Calculated properties

LaAgOSe (No. 129) was studied in AMSET without the carriers' screening of phonons (r2SCAN's bands fitted to HSE06's, with spin-orbit coupling), where its mobility of holes at 900 K by AMSET equals 3 cm²/(V s), its peak power factor with holes at 900 K by AMSET equals 4.1 μW/(cm K²), its Seebeck coefficient with 10¹⁹ holes per cm³ at 900 K by AMSET equals 443 μV/K, its peak figure of merit with holes at 900 K for an assumed lattice equals 0.28, its mobility of holes at 900 K by AMSET along the second-best axis equals 4 cm²/(V s) and its rate at which polar phonons scatter holes in the pure crystal at 900 K equals 555.6 per ps. Within ensemble Monte Carlo (on r2SCAN's valleys corrected by HSE06, with an input set by hand), Sc3GaO6 (No. 148) (bands: hse06, direction: fastest, kelvin: 300, field: 300, length: 50, deformation: 0.5) (remark: with an input chosen by hand, with couplings borrowed from higher states, still rising where the simulation ends) is found to have a maximum drift velocity of electrons of 0.47 10⁷ cm/s. Within time-dependent r2SCAN, Fe6Si2B (P-62m) is found to have a main peak of electron energy loss by TDDFT of 23.2 eV. Within HSEsol, chalcopyrite zinc silicon diarsenide (No. 122) is found to have a calculated band gap of 1.7 eV. Measurements on it find a band gap of 1.7 eV. Within HSE06, Cu2HgSiTe2Se2 (No. 42) (temperature: 300) is found to have a lattice thermal conductivity in its best direction at 300 K by the Boltzmann equation in HSE06 of 1.09 W/(m K), a mean lattice thermal conductivity with one isotope of each element at 300 K by the Boltzmann equation in HSE06 of 0.99 W/(m K), a share of the heat-carrying phonons' scattering that is by four-phonon collisions at 300 K by the Boltzmann equation in HSE06 of 32.0 %, a free path beyond which half of the heat is carried at 300 K by the Boltzmann equation in HSE06 of 27.1 nm, a lattice thermal conductivity along a at 300 K by the Boltzmann equation in HSE06 of 1.01 W/(m K) and a lattice thermal conductivity along b at 300 K by the Boltzmann equation in HSE06 of 1.09 W/(m K). Ba3Ta4O12 (No. 229) was studied in Boltzmann equation in the hybrid HSE06 (remark: without scattering by electrons; metallic, and in good metals electrons carry most of the heat; the lattice part leaves out scattering by electrons, so may be too high), where its ratio of the best direction's lattice thermal conductivity to the worst's at 300 K by the Boltzmann equation in HSE06 equals 1.00, its lattice thermal conductivity in its worst direction at 300 K by the Boltzmann equation in HSE06 equals 11.91 W/(m K) and its mean lattice thermal conductivity in HSE06 at 300 K equals 11.91 W/(m K). Within r2SCAN, the (11-20) face of Ta5Al3C (No. 193) is found to have a work function of 4.6 eV. Within r2SCAN, Ho3FeO6 (R-3) is found to have a volume of 13 Å³ per atom. SrPd2Sn4 (No. 63) was studied in r2SCAN+rVV10, where its formation energy equals -0.6 eV per atom. Within HSEsol, Mg2Cd2TeSe3 (No. 5) is found to have a magnetic moment of 0.0 μB per atom. Ca2TeI2 (R-3m) was studied in HSE06 with spin-orbit coupling, where its inversion energy by HSE06 (negative if inverted) equals 4.03 eV, its band gap by HSE06 with spin-orbit coupling equals 3.01 eV and its topological band gap by HSE06 equals 0.00 eV. pyrochlore bismuth tin oxide (No. 227) was studied in HSE06, where its electronic permittivity equals 5.09, its lowest optical vibration at Γ equals -84 cm⁻¹ and its highest vibration at Γ, with the longitudinal shift equals 726 cm⁻¹. Within r2SCAN+rVV10, Gd2AuBi4 (No. 115) is found to have a magnetic moment of 0.0 μB per atom. The (001) surface of MnPd6Tl (I4mm) was studied in r2SCAN, where its surface energy equals 1.2 J/m². Within r2SCAN, the (101) face of Ti2TaC (No. 12) is found to have a work function of 3.5 eV. Within r2SCAN, NaNbN2 (No. 166) is found to have a density of 5.02 g/cm³, an energy above competing phases of 12 meV/atom and a cohesive energy of 5.26 eV/atom. Within HSE06, Y3InO6 (No. 148) is found to have a scattering efficiency of the strongest Raman line above 50 cm⁻¹ in HSE06 of 31.8 10⁻⁹ per cm and steradian, a scattering efficiency of all the Raman lines above 50 cm⁻¹, longitudinal ones aside, in HSE06 of 225.2 10⁻⁹ per cm and steradian, a share of the strongest Raman line in the spectrum's area, in HSE06 of 14 % and a highest vibration at Γ, without the longitudinal shift, in HSE06 of 620 cm⁻¹. Within HSE06, orthorhombic zinc germanium dinitride is found to have a calculated band gap of 3.2 eV. Measurements on it find a band gap of 3.3 eV (orthorhombic, direct). Within r2SCAN, AlB (No. 166) is found to have a density of 2.98 g/cm³, an energy above competing phases of 55 meV/atom, a cohesive energy of 4.88 eV/atom and a states at Fermi level of 0.18 per eV per atom. Li2ZnGeO4 (Pc) (temperature: 300, mass of: Li, mass: 108.0) was studied in Boltzmann equation in r2SCAN, with Li's mass set to 108, where its share of the lattice thermal conductivity that is tunnelling between modes at 300 K by the Boltzmann equation in r2SCAN, with one element's mass changed equals 2.55 %, its share of the heat-carrying phonons' scattering that is by four-phonon collisions at 300 K by the Boltzmann equation in r2SCAN, with one element's mass changed equals 6.0 %, its free path beyond which half of the heat is carried at 300 K by the Boltzmann equation in r2SCAN, with one element's mass changed equals 100.5 nm, its lattice thermal conductivity along a at 300 K by the Boltzmann equation in r2SCAN, with one element's mass changed equals 9.65 W/(m K), its lattice thermal conductivity along b at 300 K by the Boltzmann equation in r2SCAN, with one element's mass changed equals 8.49 W/(m K) and its lattice thermal conductivity along c at 300 K by the Boltzmann equation in r2SCAN, with one element's mass changed equals 9.02 W/(m K). Within Boltzmann equation in r2SCAN, MgCdZn2Te4 (I-4) (temperature: 300) is found to have a mean lattice thermal conductivity at 300 K by the Boltzmann equation in r2SCAN of 7.10 W/(m K), a lattice thermal conductivity in its worst direction at 300 K by the Boltzmann equation in r2SCAN of 6.86 W/(m K), a ratio of the best direction's lattice thermal conductivity to the worst's at 300 K by the Boltzmann equation in r2SCAN of 1.05, a mean width of the phonons, as a share of their frequency, at 300 K by the Boltzmann equation in r2SCAN of 1.10 % and a share of the lattice thermal conductivity that is tunnelling between modes at 300 K by the Boltzmann equation in r2SCAN of 1.00 %. Li2HgBi (No. 139) was studied in r2SCAN+rVV10, where its calculated band gap equals 0.0 eV. ScPt2 (Fd-3m) was studied in r2SCAN, where its formation energy equals -1.0 eV per atom. Within r2SCAN, the (110) face of BeAs2 (No. 98) (remark: may be polar) is found to have a surface energy of 0.8 J/m². TaTe4I (No. 2) was studied in r2SCAN with independent particles and HSE06's gap, at long wavelengths, where its long-wave birefringence by independent particles equals 0.737 and its long-wave refractive index by independent particles equals 4.12. Within Boltzmann equation in r2SCAN, MgCdZn2O4 (No. 7) (temperature: 300) is found to have a mean lattice thermal conductivity at 300 K by the Boltzmann equation in r2SCAN of 10.90 W/(m K), a lattice thermal conductivity in its worst direction at 300 K by the Boltzmann equation in r2SCAN of 9.23 W/(m K), a ratio of the best direction's lattice thermal conductivity to the worst's at 300 K by the Boltzmann equation in r2SCAN of 1.38, a mean width of the phonons, as a share of their frequency, at 300 K by the Boltzmann equation in r2SCAN of 1.15 % and a share of the lattice thermal conductivity that is tunnelling between modes at 300 K by the Boltzmann equation in r2SCAN of 1.80 %. Within r2SCAN, alpha-Sr2VO4 is found to have a least plasma energy over polarisations of 0.38 eV, a ratio of the second-greatest to the greatest of the three principal plasma energies of 1, a share of sunlight that a flat surface absorbs of 77 %, a transmittance of daylight through a film 10 nm thick of 88 %, a plasmonic quality −ε1/ε2 at 633 nm of 0.00 and a reflectance at 633 nm of 13 %. Within r2SCAN+U, RbCuO2 (No. 63) is found to have a bulk modulus of 38 GPa. Within r2SCAN, Ba3Pb2BiO9 (P-1) is found to have a root-mean-square Fermi velocity of 8.69 10⁵ m/s. Within r2SCAN, ErPdCu4 (No. 216) is found to have a phonon-limited resistivity at 300 K along the best direction in r2SCAN, with any correction for spin-orbit coupling of 16.45 μΩ cm. Ba2CrNbO6 (No. 194) (temperature: 300) was studied in Boltzmann equation in PBEsol, where its mean width of the phonons, as a share of their frequency, at 300 K by the Boltzmann equation in PBEsol equals 1.57 % and its share of the lattice thermal conductivity that is tunnelling between modes at 300 K by the Boltzmann equation in PBEsol equals 9.96 %. Within PBEsol, the (110) face of Bi2Ru2O7 (bismuth ruthenium oxide) (No. 227) is found to have a surface energy of 1.1 J/m².